DFT results

Calculations on SrTa2O4 in No. 59 with r2SCAN meta-GGA yield a calculated E_gap of 1.29 eV.
Calculations on ordered K0.5Na0.5Ga0.5Al0.5F3 in No. 160 with r2SCAN meta-GGA yield an E_f of -3.12 eV per atom.
Calculations on the (201) surface of Hf5ZrN5 in C2/m with r2SCAN meta-GGA yield a work function Φ of 2.74 eV.
With r2SCAN0, we obtain for CdPd7BrF15 in No. 1 a mass per unit volume of 6.39 g/cc and an energy relative to competing phases of 58 meV atom⁻¹.
With r2SCAN meta-GGA, we obtain for LiZr3Pd2N in No. 227 a cell volume per atom of 15.8 Å³/atom.
Calculations on Ag24PaO4(PO4)7 in No. 197 with r2SCANh yield a calculated Eg^dir of 1.71 eV, a mass per unit volume of 6.70 g/cc and an energy relative to competing phases of 37 meV atom⁻¹.
Calculations on PbTiI6 in No. 164 with r2SCAN+rVV10 yield a mass per unit volume of 4.75 g/cc, an energy relative to competing phases of 17 meV atom⁻¹ and a cohesive energy (E_coh) of 2.88 eV per atom.
With r2SCAN+rVV10, we obtain for Cs2Te2 in No. 64 a shear elastic modulus of 7 GPa and a Young's modulus of 18 GPa.
In the lab, Li2MgSnSe4 (Pmn21) shows a band gap of 2.62 eV (orthorhombic diamond-like, powder, 300 K, UV-vis-NIR diffuse reflectance). With r2SCAN+rVV10, we obtain for Li2MgSnSe4 in Pmn21 a calculated E_gap of 2.12 eV.
Calculations on Gd8V7O24 in No. 2 with r2SCAN meta-GGA yield a B0 of 166 GPa.
With r2SCAN+rVV10, we obtain for a (11-1) slab of (SF6)(F2) in No. 15 a surface energy per unit area of 0.08 J/m^2.
Calculations on Al8V7O24(PO4) in No. 1 with HSE06 hybrid DFT yield a calculated E_gap of 1.78 eV.